{"compound": "RbCuZrS3", "space_group": "Cmcm", "method": "DFT (PBEsol)", "theoretical band gap [eV]": 0.53, "experimental value": "band gap = 1.44 eV (diffuse reflectance)"}
{"compound": "KYbW2O8", "space_group": "C2/c", "method": "vdW-DF-cx", "theoretical band gap [eV]": 0.00}
{"compound": "cubic Ru₂VGe", "space_group": "Fm3̄m, cubic", "method": "B3LYP", "theoretical band gap [eV]": 0.33}
{"compound": "tetragonal VMoO₅", "space_group": "P4/n, tetragonal", "method": "PBE0", "theoretical band gap [eV]": 4.09, "experimental value": "optical gap = 0.9 eV (direct allowed extrapolation, lower of two edges, photoacoustic spectroscopy)"}
{"compound": "K4Nb2S11", "space_group": "Pca21", "system": "on the r2SCAN+rVV10 structure", "method": "mTASK", "theoretical band gap [eV]": 2.21}
{"compound": "Rb3Ta2AsS11", "space_group": "Cc", "method": "PBE0", "theoretical band gap [eV]": 3.58, "experimental value": "optical gap = 2.21 eV (powder, electronic absorption spectroscopy)"}
{"compound": "monoclinic AuSe", "space_group": "C2/m, monoclinic", "method": "B3LYP", "remark": "it relaxed far from the starting structure", "theoretical band gap [eV]": 2.15, "experimental value": "band gap = 0.6 eV (α, bulk)"}
{"compound": "orthorhombic Na₂Ga₂GeS₆", "space_group": "Fdd2, orthorhombic", "system": "on the r2SCAN structure", "method": "QSGW with the vertex", "theoretical band gap [eV]": 4.84, "experimental value": "band gap = 3.1 eV"}
{"compound": "spinel CdCr₂Se₄", "space_group": "Fd3̄m, cubic", "method": "PBE+D3", "remark": "D3 may have made this false", "theoretical band gap [eV]": 0.29, "experimental value": "band gap = 1.3 eV (spinel, 298 K, approximate)"}
{"compound": "monoclinic Cu₂SnS₃", "space_group": "Cc, monoclinic", "system": "on the r2SCAN structure", "method": "HSE06 with spin-orbit coupling", "theoretical band gap [eV]": 0.57}
{"compound": "B1 NaF", "system": "on the r2SCAN structure", "method": "TASK", "theoretical band gap [eV]": 10.53, "experimental value": "band gap = 11.6 eV (NaCl structure)"}
{"compound": "scheelite-type SrMoO4", "space_group": "I41/a", "system": "on the r2SCAN structure", "method": "hybrid DFT (HSE06)", "theoretical band gap [eV]": 5.24}
{"compound": "tetragonal spinel LiZnNbO₄", "method": "DFT (PBEsol)", "theoretical band gap [eV]": 2.89}
{"compound": "orthorhombic SnSe", "space_group": "Pnma, orthorhombic", "method": "hybrid DFT (HSE06)", "theoretical band gap [eV]": 1.16, "experimental value": "band gap = 0.91 eV (300 K, optical absorption edge)"}
{"compound": "SrMg3SiN4", "space_group": "I41/a", "method": "DFT (PBE)", "theoretical band gap [eV]": 2.43, "experimental value": "optical gap = 3.9 eV (tetragonal, UCr4C4-type)"}
{"compound": "wurtzite BeO", "space_group": "P63mc", "method": "DFT (PBEsol)", "theoretical band gap [eV]": 7.51, "experimental value": "band gap = 10.6 eV"}